DFT results

compound; space group; theory; remark; E_form [eV atom⁻¹]; measured
titanium tin oxide TiSnO4; Pmma; MACE-MPA-0 (machine-learned potential); -; -2.28; -
Pt2Si (diplatinum silicide); I4/mmm; PBE; -; -0.69; formation enthalpy = -190 kJ/mol (298.15 K, calorimetry)
HgMgSeTe; R3m; RPBE; -; -0.66; -
CdZnSi2Se6; R3; PBEsol; -; -0.37; -
Mg-Y-Sc-Ir compound MgY4ScIr2; R-3m; PBE; -; -0.34; -
Ni2SiAl; P4/mmm; MACE-MPA-0 (machine-learned potential); -; -0.51; -
Ba2CdGeO5; Pmm2; MACE-MPA-0 (machine-learned potential); -; -1.98; -
SnTa2CGe2; I-4m2; RPBE; -; 0.27; -
titanium molybdenum nickel silicide TiMo2NiSi4; Pm; r2SCAN+rVV10; doubtful: it includes the strain energy of another functional's geometry; -0.37; -
strontium lead hafnium oxide SrPbHf2O6; I4mm; PBE; doubtful; -2.98; -
CaZrO3; P4mm; PBEsol; -; -3.30; CaZrO3 (Pnma): formation enthalpy = -1767 kJ/mol (298 K, Kubaschewski's thermochemical tables)
Mo-Cu-Ni-Al compound Mo2CuNiAl8; P4/mmm; SevenNet-l3i5 (machine-learned potential); -; -0.24; -
BaSrHf2O6; Fm-3m; rSCAN; doubtful: it includes the strain energy of another functional's geometry; -3.73; -
Ba-Hf-Pt compound BaHfPt2; Amm2; LDA; -; -0.59; -
cobalt platinum silicide CoPt2Si6; P-3m1; PBEsol; -; -0.54; -
WMoS4; P-3m1; RPBE; doubtful: it includes the strain energy of another functional's geometry; -0.72; -